Calculated properties

crystal & space group & case & method & remark & result & measured \\
\hline
Ag1 Ca1 Pb2 & P4/nmm & - & r2SCAN & doubtful & density of states N(E) averaged over approximately E$_{F}$ ± 0.2 eV 0.492 states/eV per atom & - \\
Co1 F6 Sc1 & R-3 & constrained to the TlCoF$_{6}$ lattice & PBEsol & doubtful: the average over energy may be far from the value at the Fermi level itself, and can even change the other way & density of states N(E) averaged over approximately E$_{F}$ ± 0.2 eV 0.824 states/eV per atom & - \\
Mo6 Pb1 Sn1 & Pm-3 & under biaxial strain of +1.5% in the (001) plane & LDA & - & density of states N(E) averaged over approximately E$_{F}$ ± 0.2 eV 0.592 states/eV per atom & - \\
Al1 Cu1 Ga1 Y1 & Cmc2$_{1}$ & - & r2SCAN & - & density of states N(E) averaged over approximately E$_{F}$ ± 0.2 eV 0.387 states/eV per atom; VRH shear modulus G 55.39 GPa; Hill Young's modulus E$_{H}$ 138.4 GPa; Poisson's ratio (Voigt–Reuss–Hill average) 0.250; speed of sound (longitudinal, polycrystalline) 5.337 km/s; polycrystalline transverse sound velocity 3.082 km/s & - \\
SrLa2Ag3Au3 & P-62m & on the lattice of SrLa2Cu3Ag3 & vdW-DF3-opt1 & - & density of states N(E) averaged over approximately E$_{F}$ ± 0.2 eV 0.598 states/eV per atom & - \\
Cu2 Ge3 & P6$_{3}$/mmc & - & HSEsol & - & density of states N(E) averaged over approximately E$_{F}$ ± 0.2 eV 0.304 states/eV per atom & - \\
C4 Si1 Ta2 Ti1 & P3m1 & - & r2SCAN+rVV10 & - & density of states N(E) averaged over approximately E$_{F}$ ± 0.2 eV 0.457 states/eV per atom & - \\
Co2 Ga2 Ir1 Mn2 Pd1 & P-4m2 & - & r2SCAN & - & density of states N(E) averaged over approximately E$_{F}$ ± 0.2 eV 0.338 states/eV per atom; spin polarisation near the Fermi level 21.69 %; largest atomic spin magnetic moment 3.563 μB & - \\
Mg1 Sn3 Sr2 & Cm & - & HSE06 & - & density of states N(E) averaged over approximately E$_{F}$ ± 0.2 eV 0.169 states/eV per atom & - \\
hexagonal yttrium disilicide & - & - & r2SCAN & - & density of states N(E) averaged over approximately E$_{F}$ ± 0.2 eV 0.552 states/eV per atom; ⟨v$_{F}$⟩ 7.400 10⁵ m/s & - \\
Cr1 Ru1 V6 & Cmmm & P = 5 GPa & HSE06 & - & density of states N(E) averaged over approximately E$_{F}$ ± 0.2 eV 0.662 states/eV per atom & - \\
Ir4 Pd1 V5 & P4/mmm & constrained to the Nb$_{5}$Ir$_{4}$Pd lattice & LDA & - & density of states N(E) averaged over approximately E$_{F}$ ± 0.2 eV 1.333 states/eV per atom & - \\
UGe$_{2}$ (uranium digermanide) & Cmmm & - & r2SCAN & - & density of states N(E) averaged over approximately E$_{F}$ ± 0.2 eV 0.843 states/eV per atom; spin polarisation near the Fermi level 34.19 %; largest atomic spin magnetic moment 2.018 μB & ordered moment = 1.5 μB (orthorhombic, single crystal, for U) \\
AuInSb & I4mm & - & r2SCAN & - & density of states N(E) averaged over approximately E$_{F}$ ± 0.2 eV 0.449 states/eV per atom; ⟨v$_{F}$⟩ 8.582 10⁵ m/s & - \\
Pd7 Pt1 & Cmmm & - & PBEsol & - & density of states N(E) averaged over approximately E$_{F}$ ± 0.2 eV 2.094 states/eV per atom & - \\
Ti3RuPt2Si3 & P3m1 & - & rMS-RPBEl & doubtful: the average over energy may be far from the value at the Fermi level itself, and can even change the other way & density of states N(E) averaged over approximately E$_{F}$ ± 0.2 eV 0.479 states/eV per atom & - \\
Au2 Pb1 Sb1 & P4/mmm & - & r2SCAN & - & density of states N(E) averaged over approximately E$_{F}$ ± 0.2 eV 0.430 states/eV per atom; ⟨v$_{F}$⟩ 11.39 10⁵ m/s & - \\
Mo1 Nb1 Se6 W1 & Cm & - & r2SCAN & - & density of states N(E) averaged over approximately E$_{F}$ ± 0.2 eV 0.391 states/eV per atom & - \\
Al1 Pd7 & I4/mmm & under biaxial strain of -0.8% in the (001) plane & r2SCAN & - & density of states N(E) averaged over approximately E$_{F}$ ± 0.2 eV 1.032 states/eV per atom; mean in-plane stress (negative in compression) -1.327 GPa & - \\
Pt2 Sc1 Y1 & P4/mmm & - & LDA (VWN) & - & density of states N(E) averaged over approximately E$_{F}$ ± 0.2 eV 0.618 states/eV per atom; ⟨v$_{F}$⟩ 6.156 10⁵ m/s & - \\
FeSn (iron monostannide) & P6/mmm & - & PBEsol+SOC & - & density of states N(E) averaged over approximately E$_{F}$ ± 0.2 eV 0.899 states/eV per atom; largest atomic spin magnetic moment 1.786 μB; largest orbital moment magnitude on any atom 0.056 μB & ordered moment = 1.5 μB (B35, for Fe, 77 K) \\
Ba1 Bi2 Ge1 & Cmcm & - & HSE06 & doubtful & density of states N(E) averaged over approximately E$_{F}$ ± 0.2 eV 0.285 states/eV per atom & - \\
LaCrC2 & Amm2 & at 8 GPa & HSE06 & - & density of states N(E) averaged over approximately E$_{F}$ ± 0.2 eV 0.170 states/eV per atom; spin polarisation near the Fermi level -7.73 %; largest atomic spin magnetic moment 2.399 μB & - \\
Co2 Mn1 Pb1 & Fm-3m & -1.5% strain applied along the [001] axis & MS-B86bl & - & density of states N(E) averaged over approximately E$_{F}$ ± 0.2 eV 0.550 states/eV per atom; ⟨v$_{F}$⟩ 4.252 10⁵ m/s; spin polarisation near the Fermi level 7.36 %; largest atomic spin magnetic moment 3.490 μB; strain energy per atom 1.250 meV per atom; σ (uniaxial, tension positive) -1.993 GPa & - \\
LaYFe2CSi2 & Cm & +1.2% uniaxial strain along [010] & HSE03 & - & density of states N(E) averaged over approximately E$_{F}$ ± 0.2 eV 0.314 states/eV per atom; strain energy per atom 1.611 meV per atom; σ (uniaxial, tension positive) 2.622 GPa & - \\
P1 Sb2 Sc4 Te1 & P4/mmm & - & HSE06 & - & density of states N(E) averaged over approximately E$_{F}$ ± 0.2 eV 0.211 states/eV per atom; VRH shear modulus G 48.59 GPa; Hill Young's modulus E$_{H}$ 120.9 GPa; c$_{11}$ 179.1 GPa; c$_{12}$ 27.50 GPa; c$_{13}$ 29.31 GPa & - \\
Mn1 Nb5 & P4/mmm & uniaxial strain ∥ [100]: +2%, transverse dimensions constant & TPSS & - & density of states N(E) averaged over approximately E$_{F}$ ± 0.2 eV 0.996 states/eV per atom & - \\
Ni2B & I4/mcm & +1% uniaxial strain along [001], other dimensions held & mBEEF & - & density of states N(E) averaged over approximately E$_{F}$ ± 0.2 eV 0.563 states/eV per atom & - \\
Co1 In1 Mn2 & F-43m & under biaxial strain of +1.2% in the (001) plane & PBEsol & doubtful & density of states N(E) averaged over approximately E$_{F}$ ± 0.2 eV 0.612 states/eV per atom; ⟨v$_{F}$⟩ 1.752 10⁵ m/s; spin polarisation near the Fermi level 8.54 %; largest atomic spin magnetic moment 3.113 μB; strain energy per atom 1.705 meV per atom; mean in-plane stress (negative in compression) 1.575 GPa & - \\
ScPtAg2 & P4/mmm & - & r2SCAN-L & - & density of states N(E) averaged over approximately E$_{F}$ ± 0.2 eV 0.668 states/eV per atom; ⟨v$_{F}$⟩ 4.424 10⁵ m/s & - \\
AuAgPd2In2 & P3m1 & +2% biaxial strain in the (0001) plane & r2SCAN & - & density of states N(E) averaged over approximately E$_{F}$ ± 0.2 eV 0.364 states/eV per atom; mean in-plane stress (negative in compression) 4.554 GPa & - \\
Al3Ni4 & I4/mmm & - & PBEsol & - & density of states N(E) averaged over approximately E$_{F}$ ± 0.2 eV 0.617 states/eV per atom & - \\